{"compound": "cubic Ag₄CdSn", "space_group": "F4̄3m", "method": "r²SCAN", "bulk modulus [GPa]": 80}
{"compound": "AlB2-type TaB2", "space_group": "P6/mmm", "method": "GGA-PBEsol", "bulk modulus [GPa]": 320, "experiment": "bulk modulus = 336.3 GPa (AlB2-type hexagonal, powder, equation of state from high-pressure X-ray diffraction)"}
{"compound": "orthorhombic LaBiO₂Te", "space_group": "Cmcm", "method": "r²SCAN", "volume [Å³/atom]": 21}
{"compound": "monoclinic RhGe₂", "space_group": "C2/m", "method": "r²SCAN", "formation energy [eV/atom]": -0.3}
{"compound": "monoclinic CoGaB₂O₆", "space_group": "C2/c", "method": "r2SCAN+U", "bulk modulus [GPa]": 272}
{"compound": "trigonal Mg₂Ir₃Sb(112̄0)", "space_group": "P3̄m1", "method": "r²SCAN", "work function [eV]": 4.5}
{"compound": "hexagonal ScPt₂B", "space_group": "P6₂22", "method": "r²SCAN", "calculated band gap [eV]": 0.0}
{"compound": "tetragonal HgAl₂SiSb₄", "space_group": "I4̄2m", "system": "temperature: 300", "method": "Boltzmann equation in r2SCAN", "mean lattice thermal conductivity at 300 K by the Boltzmann equation in r2SCAN [W/(m K)]": 5.18, "lattice thermal conductivity in its worst direction at 300 K by the Boltzmann equation in r2SCAN [W/(m K)]": 4.60, "ratio of the best direction's lattice thermal conductivity to the worst's at 300 K by the Boltzmann equation in r2SCAN": 1.19, "mean width of the phonons, as a share of their frequency, at 300 K by the Boltzmann equation in r2SCAN [%]": 0.71, "share of the lattice thermal conductivity that is tunnelling between modes at 300 K by the Boltzmann equation in r2SCAN [%]": 1.21}
{"compound": "rhombohedral Li₂HfTiRh₂GeSi", "space_group": "R3m", "system": "temperature: 300", "method": "Boltzmann equation in PET-OMat, on a structure that the potential relaxed and DFT didn't", "share of the lattice thermal conductivity that is tunnelling between modes at 300 K by the Boltzmann equation in a learned potential [%]": 1.54, "share of the heat-carrying phonons' scattering that is by four-phonon collisions at 300 K by the Boltzmann equation in a learned potential [%]": 3.6, "free path beyond which half of the heat is carried at 300 K by the Boltzmann equation in a learned potential [nm]": 46.4, "lattice thermal conductivity along a at 300 K by the Boltzmann equation in a learned potential [W/(m K)]": 10.26, "lattice thermal conductivity along b at 300 K by the Boltzmann equation in a learned potential [W/(m K)]": 10.26, "lattice thermal conductivity along c at 300 K by the Boltzmann equation in a learned potential [W/(m K)]": 8.35}
{"compound": "cubic NaBi₃Se₄", "space_group": "Pm3̄m", "method": "r2SCAN+rVV10, for the best-conducting or the mean polarisation", "energy of the lowest plasmon for the best-conducting or the mean polarisation [eV]": 1.75}
{"compound": "LiCuAsP3", "space_group": "P-1", "method": "HSE", "calculated least direct gap [eV]": 1.62}
{"compound": "tetragonal InAlP₂", "space_group": "P4̄m2", "system": "temperature: 300, mass of: Al, mass: 69.7", "method": "Boltzmann equation in r2SCAN+rVV10, with Al's mass set to 69.7", "mean lattice thermal conductivity at 300 K by the Boltzmann equation in r2SCAN, with one element's mass changed [W/(m K)]": 58.44, "lattice thermal conductivity in its best direction at 300 K by the Boltzmann equation in r2SCAN, with one element's mass changed [W/(m K)]": 63.03, "lattice thermal conductivity in its worst direction at 300 K by the Boltzmann equation in r2SCAN, with one element's mass changed [W/(m K)]": 49.26, "ratio of the best direction's lattice thermal conductivity to the worst's at 300 K by the Boltzmann equation in r2SCAN, with one element's mass changed": 1.28, "mean lattice thermal conductivity with one isotope of each element at 300 K by the Boltzmann equation in r2SCAN, with one element's mass changed [W/(m K)]": 58.96, "mean width of the phonons, as a share of their frequency, at 300 K by the Boltzmann equation in r2SCAN, with one element's mass changed [%]": 0.26}
{"compound": "hexagonal PaOs₃B", "space_group": "P6₃/mmc", "method": "Meep, on r2SCAN+rVV10", "wire-grid extinction ratio at 365 nm [dB]": 49.8, "wire-grid transmittance at 365 nm [%]": 58}
{"compound": "CsTaW2N6", "space_group": "I41/amd", "system": "temperature: 300", "method": "Boltzmann equation in PET-MAD, on a structure that the potential relaxed and DFT didn't", "mean width of the phonons, as a share of their frequency, at 300 K by the Boltzmann equation in a learned potential [%]": 36.75}
{"compound": "cubic In₄Ge₄O₁₃F(331)", "space_group": "F4̄3m", "method": "r2SCAN+rVV10", "surface energy [J/m2]": 1.1}
{"compound": "cubic MgZr₃C", "space_group": "Pm3̄m", "method": "r²SCAN", "formation energy [eV/atom]": -0.4}
{"compound": "YGaH2", "space_group": "Cmcm", "method": "r2SCAN+rVV10", "spin polarisation of the current, negative for the minority spin [%]": 0.00, "root-mean-square Fermi velocity [10⁵ m/s]": 9.87, "lowest plasma frequency of any direction [eV]": 3.02, "resistivity times mean free path [10⁻¹⁶ Ω m²]": 24.9, "resistivity times mean free path, along the best axis [10⁻¹⁶ Ω m²]": 14.3, "resistivity times mean free path, along the worst axis [10⁻¹⁶ Ω m²]": 49.7}
{"compound": "PbSnPoTe", "space_group": "R3m", "system": "temperature: 300, bands: hse06, doping: 20", "method": "Boltzmann transport at a constant relaxation time (r2SCAN's bands fitted to HSE06's, with spin-orbit coupling)", "Seebeck coefficient with 10²⁰ electrons per cm³ at 300 K from the bands alone [μV/K]": -47, "conductivity mass with 10²⁰ electrons per cm³ at 300 K [mₑ]": 0.13, "complexity factor with 10²⁰ electrons per cm³ at 300 K": 4.4, "Seebeck coefficient with 10²⁰ holes per cm³ at 300 K from the bands alone [μV/K]": 83, "conductivity mass with 10²⁰ holes per cm³ at 300 K [mₑ]": 0.14, "complexity factor with 10²⁰ holes per cm³ at 300 K": 10.2}
{"compound": "orthorhombic Si₂O₃Se", "space_group": "Ima2", "method": "an optimally tuned hybrid (PBE-based, with a spin-orbit correction)", "calculated excess of the least direct gap over the band gap, by the optimally tuned hybrid [eV]": 0.00}
{"compound": "rhombohedral TiWC₂", "space_group": "R3̄m", "method": "GGA-PBEsol", "density [g/cm³]": 10.47, "energy above competing phases [meV/atom]": 107, "states at Fermi level [per eV per atom]": 0.18}
{"compound": "trigonal Cu₂Be₁₃Te₁₄(112̄0)", "space_group": "P3m1", "method": "r2SCAN+rVV10", "surface energy [J/m2]": 0.6}
{"compound": "NbS3-I", "space_group": "P-1", "method": "r2SCAN+rVV10", "lattice thermal conductivity along a at 300 K by the Boltzmann equation in r2SCAN [W/(m K)]": 14.85, "lattice thermal conductivity along b at 300 K by the Boltzmann equation in r2SCAN [W/(m K)]": 21.19, "lattice thermal conductivity along c at 300 K by the Boltzmann equation in r2SCAN [W/(m K)]": 1.80, "free path beyond which half of the heat is carried at 300 K by the Boltzmann equation in r2SCAN [nm]": 55.1, "mean lattice thermal conductivity with one isotope of each element at 300 K by the Boltzmann equation in r2SCAN [W/(m K)]": 12.63, "share of the heat-carrying phonons' scattering that is by four-phonon collisions at 300 K by the Boltzmann equation in r2SCAN [%]": 11.2}
{"compound": "Gd8W7Mo5O48", "space_group": "P1", "method": "r²SCAN", "volume [Å³/atom]": 23}
{"compound": "SbAs3O6", "space_group": "P21", "method": "HSE", "volume [Å³/atom]": 19}